Simulation summary

PBE+D3(BJ) predicts that Ti2S2TeSe in P3m1 has a density of 4.934 g/cm^3, an avg. NN distance rNN of 2.486 Å, a unit-cell edge length a of 3.462 Å, a c-axis length of 23.75 Å and an average distance from the Ti site to its 6 nearest neighbors of 2.532 Å.
DFT (PBE) gives low cristobalite (silicon(IV) oxide) (+1.2% biaxial strain in the (001) plane) a computed smallest direct gap of 5.557 eV. Measurements on unstrained SiO2 (P42/mnm) find an optical gap of 8.75 eV (single crystal, 290 K, optical absorption threshold).
DFT (r2SCAN) predicts that LuCo3B2 in P6/mmm has a computed electronic band gap of 0.00 eV. In experiments on it, the band gap is 0 eV (a metal, no gap).
MACE-MPA-0 (machine-learned potential) predicts that HfZrO4 in P-4m2 (-0.8% uniaxial strain along [110]) has a ΔE vs. the undeformed cell of 0.973 meV atom⁻¹ and a uniaxial stress (+ tensile, − compressive) of -3.364 GPa.
GW (G0W0@PBE) predicts that half-Heusler TiPtGe (+0.8% uniaxial strain along [001]) has a computed electronic band gap of 1.20 eV.
DFT (PBE) predicts that Sr3Ti2SnO9 in P4/mmm (+3% biaxial strain in the (001) plane) has an electron effective mass of 0.70 m₀.
DFT (PBE) predicts that Ca2MnSi3 in P6/mmm has a maximum local spin moment of 3.780 Bohr magnetons.
DFT (PBEsol) gives MnFePd6 in Fm-3m an electronic density of states near the Fermi level (within about 0.2 eV) of 0.763 states/eV per atom and a maximum local spin moment of 3.845 Bohr magnetons.
DFT (PBE) gives Al2PAs in P-4m2 a Voigt–Reuss–Hill shear modulus of 43.38 GPa, a Young's modulus E in the Hill approximation of 109.1 GPa, an elastic stiffness c11 of 141.1 GPa, an elastic stiffness c12 of 28.80 GPa and an elastic stiffness c13 of 54.83 GPa.
PBE+U gives GdNi12B6 in R-3m a formation enthalpy of -0.39 eV atom⁻¹.
hybrid DFT (HSE06) gives Bi2Te2S in R-3m (+1.6% biaxial strain in the (0001) plane, other dimensions held) a computed smallest direct gap of 0.401 eV. Experiment gives unstrained Bi2Te2S (R-3m) a band gap of 0.22 eV (polycrystal, from the Seebeck coefficient against temperature).
DFT (LDA) predicts that RbPbIClBr in Pmmm has a formation enthalpy of -1.39 eV atom⁻¹.
DFT (PBE) predicts that Be12Fe in I4/mmm (on the lattice of Be12Ti) has a computed electronic band gap of 0.00 eV.
LDA+U predicts that Ca2TiSnO6 in I4/m has an electron effective mass of 0.63 m₀.
DFT (r2SCAN) predicts that NbSiC2 in P-4m2 has a formation enthalpy of 0.14 eV atom⁻¹.
SevenNet-0 (machine-learned potential) predicts that AuCoSe2 in Amm2 (remark: doubtful: it relaxed to a cell whose proportions differ from the given one's by over 8%; without LO-TO splitting) has a top zone-centre optical mode of 297 cm⁻¹.
PET-MAD-S 1.6 (machine-learned potential) gives TiTaAl4 in Amm2 a Voigt–Reuss–Hill shear modulus of 80.38 GPa and a Young's modulus E in the Hill approximation of 195.8 GPa.
MACE-MPA-0+D3(BJ) (machine-learned potential) gives NaLiS2 in P-6m2 a transverse elastic wave velocity in the polycrystal of 2.332 km s⁻¹ and a Debye temperature from elastic wave velocities of 295.4 K.
MACE-MPA-0 (machine-learned potential) gives a sheet of Hf3TiSSe7 a formation enthalpy of -1.32 eV atom⁻¹.
HSE06@PBE predicts that a freestanding sheet of As2S3 (arsenious sulfide) has an electron affinity χ of 3.46 eV.
rev-vdW-DF2 predicts that B2NP in P-6m2 has a unit-cell edge length a of 2.920 Å, a c-axis length of 6.649 Å, a density of 2.253 g/cm^3 and an avg. NN distance rNN of 1.686 Å.
RPBE gives NiTi2 in Fm-3m a formation enthalpy of 0.10 eV atom⁻¹. Experiment gives NiTi2 (Fd-3m) a formation enthalpy of -20 kcal/mol (298 K).
DFT (PBE) predicts that BAlP2 in P-4m2 has a volume of 16.0 Å³/atom.
GW (G0W0@PBE) gives VCoSi in F-43m (+3% uniaxial strain along [001], other dimensions held) a computed smallest direct gap of 1.621 eV.
DFT (PBE) gives Na2CoFeF6 in C2/m a B0 of 57 GPa.
DFT (PBEsol) predicts that rock-salt germanium carbide (-3% biaxial strain in the (001) plane) has a volume of 9.9 Å³/atom.
DFT (PBEsol) predicts that a freestanding sheet of TaSnS3Se (+1% biaxial strain in its plane) has an electronic density of states near the Fermi level (within about 0.2 eV) of 0.366 states/eV per atom, a ΔE vs. the undeformed cell of 1.744 meV atom⁻¹ and an average in-plane stress (tensile positive) of 0.680 N/m.
PBE+U predicts that CrSb3Fe2O9 in C2/m has a maximum local spin moment of 4.210 Bohr magnetons.
DFT (PBEsol) predicts that WMoN2 in P3m1 has a unit-cell edge length a of 2.833 Å, a c-axis length of 11.41 Å, a density of 12.89 g/cm^3, an avg. NN distance rNN of 2.145 Å, a shortest center-to-vertex distance in the W coordination polyhedron of 2.120 Å and a longest W–X distance (X = first-shell neighbor) of 2.229 Å.
DFT (LDA) predicts that Y2MnFeO6 in Fm-3m (on the lattice of La2MnFeO6) has a computed electronic band gap of 0.00 eV.
MS2 gives PtAu in P-6m2 (+1% uniaxial strain along [0001]) an electronic density of states near the Fermi level (within about 0.2 eV) of 0.495 states/eV per atom, a ⟨vF⟩ of 7.482 10⁵ m/s, a ΔE vs. the undeformed cell of 1.165 meV atom⁻¹ and a uniaxial stress (+ tensile, − compressive) of 2.144 GPa.
MACE-MPA-0 (machine-learned potential) gives BiRuO3 in R3c (-3% biaxial strain in the (0001) plane) (remark: doubtful: it relaxed to a cell whose proportions differ from the given one's by over 8%) a ΔE vs. the undeformed cell of 15.04 meV atom⁻¹ and an average in-plane stress (tensile positive) of -5.892 GPa.